Calculated properties

Task: estimate the PET-OMat-S (machine-learned potential) result for trigonal BaSi2 in P-3m1 (-1.2% [0001] uniaxial strain) (remark: without LO-TO splitting).
Answer: top zone-centre optical mode 382 1/cm
As measured, BaSi2 (orthorhombic, Pnma) has a highest zone-centre phonon of 486 cm⁻¹ (film, Raman microscopy).

Q: What does GGA-PBEsol give for CdHg5Se2Te4 in Cm (at 3 GPa)?
A: The average volume per atom is 30.6 Å³ per atom.

Q: What does GGA-PBEsol give for Na2AgCuSe2 in P-6m2?
A: The average volume per atom is 21.1 Å³ per atom.

Q: What does r²SCAN give for ordered Mg0.5Hg0.5S in R3m?
A: The formation energy is -0.91 eV per atom.

Q: What does MACE-MPA-0 (machine-learned potential) give for ordered Mg0.5Zn0.5Te in P-4m2?
A: The formation energy is -0.69 eV per atom.

Task: estimate the HSE result for Zr3Cu3SiGe2 in P-62m.
Answer: average volume per atom 16.0 Å³ per atom

Task: estimate the SOGGA result for BaSrIn2O6 in Fm-3m.
Answer: polycrystalline transverse sound velocity 2.846 km/s and Debye characteristic temperature from elastic data 388.7 K

Task: estimate the GGA-PBEsol result for K3Ta2AsO9 in P-3m1 (remark: doubtful).
Answer: hole effective mass (harmonic mean over directions) 1.361 m0